Computed values

| Compound | Symmetry | System | Method | Result | measured |
|---|---|---|---|---|---|
| rhombohedral WS2 | - | - | PET-OMAD-S+D3(BJ) (machine-learned potential) | V/N 16.5 Å³ per atom | volume 17.74 Å³/atom (diffraction) |
| ordered Sn0.4375Si0.5625 | R3m, #160 | cell parameters taken from Ge7Si9 | DFT-PBEsol | density of states N(E) averaged over approximately EF ± 0.4 eV 0.179 states/eV per atom | - |
| Sc2MgO4 | R3m, #160 | - | DFT-PBEsol | elastic-constant Debye temperature TD 604.0 K | - |
| SrRh2B2N | I4/mmm, #139 | at 10 GPa | optPBE-vdW | computed energy band gap 0.00 eV | - |